{"compound": "Fe4SI6", "space_group": "C2", "method": "r²SCAN+U+rVV10", "bulk modulus [GPa]": 20}
{"compound": "Nb2VMn6", "space_group": "Cm", "method": "DFT-r2SCAN", "bulk modulus [GPa]": 88}
{"compound": "VO2", "space_group": "Pmn21", "method": "r²SCAN+U", "bulk modulus [GPa]": 235, "expt.": "VO2 (monoclinic M1, P21/c): bulk modulus 194 GPa (single crystal, 300 K, single-crystal XRD equation of state)"}
{"compound": "SrCuSF", "space_group": "P4/nmm", "method": "DFT-r2SCAN", "bulk modulus [GPa]": 74}
{"compound": "CuO", "space_group": "Cccm", "method": "DFT-r2SCAN", "bulk modulus [GPa]": 187}
{"compound": "Nb2Fe3Ru", "space_group": "P63/mmc", "method": "DFT-r2SCAN", "bulk modulus [GPa]": 188}
{"compound": "KHgSn", "space_group": "C2/m", "method": "r²SCAN+rVV10", "bulk modulus [GPa]": 29}
{"compound": "CoNi4GeTe2", "space_group": "R-3m", "method": "DFT-r2SCAN", "bulk modulus [GPa]": 113}
{"compound": "PtGa2", "space_group": "P4/n", "method": "DFT-r2SCAN", "bulk modulus [GPa]": 122}
{"compound": "Mg3MoN4", "space_group": "P-6m2", "method": "DFT-r2SCAN", "bulk modulus [GPa]": 200}
{"compound": "ScCd2Sn", "space_group": "P4/mmm", "method": "r²SCAN+rVV10", "bulk modulus [GPa]": 75}
{"compound": "NiMnO3", "space_group": "C2/m", "method": "DFT-r2SCAN", "bulk modulus [GPa]": 181}
{"compound": "ScPd2Ge", "space_group": "Fm-3m", "method": "DFT-r2SCAN", "bulk modulus [GPa]": 141}
{"compound": "Ti7TaC8", "space_group": "Fm-3m", "method": "DFT-r2SCAN", "bulk modulus [GPa]": 273}
{"compound": "B4CN4", "space_group": "P-3m1", "method": "r²SCAN+rVV10", "bulk modulus [GPa]": 147}
{"compound": "Ba2FeN", "space_group": "I4/mcm", "method": "DFT-r2SCAN", "bulk modulus [GPa]": 40}